copper dialuminide (CuAl2) (space group I4/mmm), -1.2% (001) biaxial strain | EAM (force field) | cell volume per atom 13.3 A^3/atom [experimental value: unstrained CuAl2 (I4/mcm): volume = 14.96 Å³/atom (diffraction)]
SnGe (space group P63mc), -1.6% [11-20] uniaxial strain | PET-OMat-S (machine-learned potential) (remark: without LO-TO splitting) | highest optical phonon frequency at Γ 222 cm⁻¹
B3 aluminum antimonide, (001)-plane biaxial strain: +3%, cell clamped out of plane | PBE | reciprocal of the direction-averaged inverse hole effective mass 0.121 m0 | total energy per atom referenced to zero strain 17.65 meV/atom | mean in-plane stress (negative in compression) 2.922 GPa [experimental value: unstrained AlSb (zincblende, F-43m): hole mass = 0.4 m_e (300 K)]
CsKHCl (space group P4mm), ε = +2.4% along [001], all other strain components zero | PBEsol | calculated lowest direct bandgap 3.182 eV
cuprite (copper(I) oxide), ε = +1.5% along [001], all other strain components zero | PBE | lowest optical phonon frequency at Γ (imaginary shown as negative) 67.73 cm⁻¹
BaSrF4 (space group Pmn21), +1.2% shear deformation between [010] and [100] | PBE | total energy per atom referenced to zero strain 0.201 meV/atom | τ_shear 0.307 GPa
HfZrSi2 (space group P21/c) | PET-MAD-S 1.6 (machine-learned potential) | cell volume per atom 17.3 A^3/atom
Cs2PdF6 (space group Fm-3m), -1% uniaxial strain along [111] | WC | CBM effective mass 3.78 m0
GeWO5 (space group I4mm) | PBE | lowest optical phonon frequency at Γ (imaginary shown as negative) -178.3 cm⁻¹
YVAs2 (space group P4/mmm), +3% (001) biaxial strain | LDA | calculated band gap 0.00 eV
iron orthoniobate (FeNbO4) (space group Cmmm) | r²SCAN | reciprocal of the direction-averaged inverse hole effective mass 1.033 m0 | max. atomic spin moment ms 3.891 μ_B
La2Pt3Pd3 (space group P-4m2) | PET-OMAD-S (machine-learned potential) | lowest optical phonon frequency at Γ (imaginary shown as negative) 28.83 cm⁻¹
Ga2InAs3 (space group Imm2) | PET-MAD-S 1.6 (machine-learned potential) | enthalpy of formation -0.41 eV atom⁻¹
Ba2Co3O5 (space group Immm) | PBE+U | net spin moment 0.00 μB per atom
CaMn2As2 (space group P-3m1), -2% (0001) biaxial strain | PBE | lattice constant a 4.076 Å | unit cell dimension c 7.047 Å | density 4.910 g/cm^3 | mean nearest-neighbour distance 2.547 Å | smallest first-neighbour distance of calcium 3.000 Å | largest Ca–ligand distance in the first coordination shell 3.000 Å [experimental value: unstrained CaMn2As2 (trigonal CaAl2Si2-type, P-3m1): a = 4.238, c = 7.033 Å (300 K, hexagonal setting, powder XRD Rietveld)]
Bi2Ru2O7 (space group Fd-3m), +1% biaxial strain in the (001) plane, other dimensions held | LDA | mean nearest-neighbour distance 2.042 Å | smallest first-neighbour distance of bismuth 2.218 Å | largest Bi–ligand distance in the first coordination shell 2.218 Å